DFT results

crystal; symmetry; case; functional; remark; E_form [eV atom⁻¹]; expt.
AgAu4Al; P-6m2; -; DFT (PBEsol); -; -0.15; -
C₄GeSi₃; Pmm2, orthorhombic; -; r2SCAN+D3(BJ); -; -0.21; -
Se₅TaV; Pm, monoclinic; -; WC; doubtful: it includes the strain energy of another functional's geometry; -0.37; -
GaHgRe₂; P4/mmm, tetragonal; -; DFT (PBE); doubtful: it includes the strain energy of another functional's geometry; 0.72; -
As₄BTaZn₂; I4̄, tetragonal; -; PET-MAD-S 1.6 (machine-learned potential); -; -0.03; -
zirconium titanate; P2₁, monoclinic; -; SevenNet-l3i5 (machine-learned potential); -; -3.14; ZrTiO4 (orthorhombic alpha-PbO2 type, disordered, Pbcn): formation enthalpy -2015 kJ/mol (powder, 298 K, oxide-melt solution calorimetry with tabulated oxide enthalpies)
yttrium tantalate; I4₁md, tetragonal; -; DFT (r2SCAN); doubtful: it includes the strain energy of another functional's geometry; -3.49; YTaO4 (M' monoclinic, P2/c): formation enthalpy -2067 kJ/mol (powder, 298 K, oxide melt solution calorimetry with literature oxide enthalpies)
Ag₃AuSn₄; P2/m, monoclinic; -; PET-OMAD-S (machine-learned potential); -; -0.05; -
copper antimony diselenide; R3m, rhombohedral; -; MACE-MPA-0 (machine-learned potential); -; -0.05; CuSbSe2 (Pnma): formation enthalpy -98.4 kJ/mol (at 298 K, by electromotive force measurements)
MgO₇Zn₆; R3m, rhombohedral; -; rev-vdW-DF2; doubtful: it includes the strain energy of another functional's geometry; -1.76; -
CO₈Si₃; C2, monoclinic; -; DFT (PBE); doubtful: it includes the strain energy of another functional's geometry; -2.28; -
theta-tantalum nitride; P6̄m2, hexagonal; -; DFT (PBEsol); -; -1.36; TaN (hexagonal): formation enthalpy -251 kJ/mol, or -1.3 eV/atom (298 K)
Al₂GaN₃; Cm, monoclinic; -; DFT (PBE); -; -1.13; -
CdGeS₂; I4/mcm, tetragonal; -; DFT (PBE); -; -0.12; -
CoNi; Imma; -; BLYP; doubtful: it includes the strain energy of another functional's geometry; 0.06; -
Sc10Ge3Si3; P-62m; -; MACE-MPA-0 (machine-learned potential); -; -0.81; -
SC16 gallium arsenide; -; -; DFT (r2SCAN); doubtful: it includes the strain energy of another functional's geometry; -0.29; GaAs (zincblende, F-43m): formation enthalpy -74 kJ/mol
ThRu3Si2; P6/mmm; -; DFT (PBEsol); -; -0.75; -
Ag₅AuSn₂; Pm, monoclinic; -; PET-OMat-S (machine-learned potential); -; -0.04; -
AsGa₂In₂N₃; P3m1, trigonal; -; r2SCAN+D3(BJ); -; -0.15; -
RuSi₂Zr; Pmc2₁, orthorhombic; -; DFT (PBE); -; -0.53; -
HfNb₃O₈; C2/m, monoclinic; -; SevenNet-l3i5 (machine-learned potential); -; -2.64; -
MgGa2As2; R-3m; -; WC; -; -0.34; -
Al₂BiLuO₆; R32, rhombohedral; -; DFT (r2SCAN); doubtful: it includes the strain energy of another functional's geometry; -2.98; -
TiTaNbC3; P-3m1; P-3m1 order with 33% unlike pairs; SCAN; doubtful: it includes the strain energy of another functional's geometry; -0.80; -
Ba2ZrTaO6; P4/mmm; -; r2SCAN+rVV10; doubtful: it includes the strain energy of another functional's geometry; -3.48; -
alpha-AlC₂Ti₃; -; -; PET-OMAD-S (machine-learned potential); -; -0.84; -
Cd₅S₄Se; Imm2, orthorhombic; -; DFT (LDA); doubtful: it includes the strain energy of another functional's geometry; -0.63; -
orthorhombic zinc silicon nitride; -; -; revPBE+D3(BJ); -; -0.99; -
K₅Mn₂Tl₁₁; Amm2, orthorhombic; -; DFT (PBE); -; 0.02; -
Tc2N3F3; C2; -; DFT (PBE); doubtful: it includes the strain energy of another functional's geometry; -0.79; -
FePt3; P4/mmm; -; SCAN; doubtful: it includes the strain energy of another functional's geometry; -0.39; FePt3 (Pm-3m): formation enthalpy -82.78 kJ/mol, or -0.2145 eV/atom (high-temperature direct synthesis calorimetry)